Calculated properties

We ran r²SCAN+DMFT at 600 K with J = 0.1 eV and a fixed double counting on hexagonal Fe3Ni13 (P-6m2, hexagonal) (j: 0.1, double counting: fixed, bands: r2scan, kelvin: 600, wavelength: 5000) and found that its paramagnetic gap from the DMFT optics calculation is 0.0 eV, its DMFT-calculated reflectivity R at λ = 5000 nm is 90 %, its DMFT absorption coefficient at 5000 nm is 43.8 per μm, its DMFT optical conductivity integrated up to 0.5 eV, normalized to the band-structure value is 78 %, its α_sol (flat metal surface, DMFT) is 29.3 % and its DMFT luminous transmittance of a 10 nm thick metallic film is 27 %.
When monoclinic FeSbTe (P2_1/c, monoclinic) is calculated with rev-vdW-DF2, the density ρ is 8.28 g/cm^3 and the decomposition energy (negative if stable) is -23 meV per atom. Experiment gives it a density of 7.97 g/cm³ (arsenopyrite type, 298 K, X-ray density).
When orthorhombic Ba4Ga3Si (Pmm2, orthorhombic) is calculated with optB86b-vdW, the magnetization M is 0.00 μB per atom.
We ran DFT (r2SCAN) on gersdorffite (NiAsS) (P2_13, cubic) and found that its volume per atom is 15.2 Å^3/atom. Experiment gives it a volume of 15.34 Å³/atom (diffraction).
We ran DFT (r2SCAN) on a (1 0 3)-oriented tetragonal CuMg2AlSe4 surface (I-42m, tetragonal) and found that its specific surface energy is 0.57 J m⁻².
When Hf2C (Fd-3m) is calculated with DFT (r2SCAN), the density ρ is 12.41 g/cm^3, the E_coh per atom is 7.55 eV/atom and the density of states at the Fermi level is 0.309 per eV per atom.
When tetragonal Co2Al3 (I4/mmm, tetragonal) is calculated with r²SCAN, from the Fermi surface, the directionally averaged Drude plasma energy is 3.71 eV.
We ran r²SCAN, for the best-conducting or the mean polarisation on Ta2NiB2 (Immm) (remark: above a zero of ε1 at 1.69 eV that is too damped to count) and found that its E_pl of the lowest plasmon mode (best-conducting or average polarization) is 22.60 eV.